Calculations on ordered Mg0.75Zn0.25O (Pm-3m, cubic) with SCAN+rVV10 yield a computed energy gap of 3.01 eV.
Calculations on HgAg2SiOTe3 (Cm, monoclinic) with DFT-r2SCAN yield a volume per atom of 28.4 Å^3/atom.
With HSEsol, we obtain for CaIn3 (Pm-3m) (remark: doubtful) a ⟨vF⟩ of 9.575 10⁵ m/s.
Calculations on MnCdTe2 (Pmm2, orthorhombic) (in the CdZnTe2 lattice) with DFT-r2SCAN (remark: without LO-TO splitting) yield a maximum zone-center phonon frequency (no LO-TO splitting) of 212 cm^-1.
Calculations on Mg4SnZnO6 (C2/m) with r2SCAN+D3(BJ)-ATM yield a computed lowest direct bandgap of 1.551 eV.
Calculations on AlAg2AsS4 (P1, triclinic) (+0.8% (001) biaxial strain) with PET-MAD-S 1.6 (machine-learned potential) yield a lowest Γ-point phonon frequency excluding acoustic modes (imaginary reported as negative) of 30.76 cm^-1.
Calculations on B1 potassium fluoride with PBEsol+D3(BJ) yield a volume per atom of 17.9 Å^3/atom. In experiments on it, the volume is 19.11 Å³/atom (diffraction).
With DFT-HSE06, we obtain for Y2LiO3H (Immm, orthorhombic) a computed energy gap of 3.29 eV.